* α-quartz SiO2 [P3221]: PET-OMAD-S+D3(BJ) (machine-learned potential) volume per atom 12.3 Å^3/atom [lab value: volume = 12.54 Å³/atom (diffraction)]
* LaGa2 [P6/mmm]: GGA-PBE density of states within about 0.2 eV of the Fermi energy 0.550 states/eV per atom, average v_F 4.552 10⁵ m/s
* Sb2STe2 [Cm], at 1.5 GPa: r2SCAN+D3(BJ) calculated VBM–CBM gap 0.19 eV
* B2 LuAu [Pm-3m]: MACE-MPA-0 (machine-learned potential) longitudinal acoustic velocity (polycrystalline average) 3.342 km/s, polycrystalline transverse sound velocity 1.785 km/s, elastic Debye temperature θ_D 211.8 K
* CuF2, sheet: r2SCAN meta-GGA mean nearest-neighbour distance 1.912 Å, thickness d from the bottommost to the topmost atom 1.881 Å, lattice parameter a 3.362 Å, lattice parameter b 5.214 Å, avg. NN distance at the Cu site (4 neighbors) 1.915 Å
* PbSnSe2 [Pmm2], constrained to the PbSnS2 lattice: CHGNet 0.3.0 (machine-learned potential) (remark: without LO-TO splitting) highest optical phonon frequency at Γ 89 cm-1
* orthorhombic SiS2: DFT-LDA (remark: doubtful: it relaxed to a cell whose proportions differ from the given one's by over 8%) volume per atom 22.3 Å^3/atom [lab value: volume = 24.96 Å³/atom (diffraction)]
* FeNiB2 [Imma]: DFT-LDA (remark: doubtful: it includes the strain energy of another functional's geometry) energy relative to the I-4m2 ordering -11.50 meV atom⁻¹
* Ba2LiAlO4 [P4/mmm]: SevenNet-0 (machine-learned potential) volume per atom 15.6 Å^3/atom
* CdSnSeTe [P3m1], constrained to the CdZnSeTe lattice: GGA-PBE lowest ω_opt(Γ) (< 0 if imaginary) -36.87 cm-1
* 3C-AlN, (001) biaxial strain, ε = -0.8%: r2SCAN meta-GGA energy relative to the unstrained structure 1.274 meV atom⁻¹, mean in-plane stress (negative in compression) -2.481 GPa
* Mn2HgSeTe2 [P3m1]: PW91 (remark: not the ground state) magnetic moment per atom 1.65 μB/atom
* Ti2MoN3 [I4/mmm], 12 GPa: PET-MAD-S 1.6 (machine-learned potential) volume per atom 9.3 Å^3/atom
* MoSi2-type AlAu2: GGA-PBE lowest ω_opt(Γ) (< 0 if imaginary) 52.02 cm-1
* SnSi3CGe3 [Cm]: GGA-PBE lattice parameter a 12.74 Å, lattice parameter b 3.789 Å, unit-cell edge length c 6.787 Å, crystal density 4.456 g cm⁻³, mean nearest-neighbour distance 2.219 Å, angle between the a and c axes of the conventional cell 100.0 °
* spinel ZnCr2O4: optB86b-vdW+U (remark: not the ground state) maximum local spin moment 2.931 Bohr magnetons
* MgHgF3 [Pm-3m]: GGA-PBEsol lattice parameter a 3.995 Å, crystal density 7.341 g cm⁻³, mean nearest-neighbour distance 2.163 Å
* Sr2H2ClBr [P4mm], -0.8% uniaxial strain along [100]: GGA-PBEsol volume per atom 19.9 Å^3/atom
* W2TiRuO8 [Pm], (001) biaxial strain, ε = +0.5%: GGA-PBE maximum first-shell bond length around tungsten 2.082 Å, strain along the (001) plane normal -0.600 %
* HfRuPdSi2 [I-4m2], constrained to the HfRuNiSi2 lattice: GGA-PBEsol ρ_0 × λ (∥ c) 8.026 10⁻¹⁶ Ω m²
* ordered Sn0.25Ge0.125Si0.625 [Pm], (100) biaxial strain, ε = +4.5%: GFN1-xTB (tight binding) energy relative to the unstrained structure 38.78 meV atom⁻¹, mean in-plane stress (negative in compression) 5.217 GPa
* Y2InGaO6 [P-6m2], (0001) biaxial strain, ε = -2%: GGA-PBEsol lattice parameter a 3.518 Å, unit-cell edge length c 12.07 Å, crystal density 5.880 g cm⁻³, mean nearest-neighbour distance 2.054 Å, smallest first-neighbour distance of gallium 1.880 Å, maximum first-shell bond length around gallium 2.031 Å
* CaI2, two-dimensional (2D) nanosheet: GGA-PBE CBM depth below vacuum 2.89 eV
* Nb4WSi5 [R-3m]: PET-MAD-S 1.6 (machine-learned potential) shear modulus (VRH average) 56.56 GPa, E_Hill 150.6 GPa, C11 222.8 GPa, C12 92.43 GPa, C13 131.6 GPa, C33 180.1 GPa